DFT results

formula & symmetry & case & method & average volume per atom [A^3/atom] & expt. \\
\hline
CoSeBr & Pmmn & - & r2SCAN+rVV10 & 20.9 & - \\
α-Bi & - & - & r2SCAN+rVV10 & 35.5 & volume = 35.38 Å³/atom (diffraction) \\
PtAg4 & R-3m, No. 166 & - & r2SCAN meta-GGA & 16.7 & - \\
IrTe2 & P-3m1, No. 164 & - & optB86b-vdW & 24.5 & IrTe2 (C2): volume = 23.77 Å³/atom (100 K, diffraction) \\
η-carbide W3Ni3C & - & - & r2SCAN meta-GGA & 11.9 & - \\
Fe5Ga3Ge2 & P4/mmm, No. 123 & ISPIN = 1 & r2SCAN meta-GGA & 11.6 & - \\
NdZnGa3 & I-4m2, No. 119 & - & r2SCAN meta-GGA & 19.1 & - \\
ZnSc2O2 & I4/mmm, No. 139 & - & r2SCAN meta-GGA & 14.7 & - \\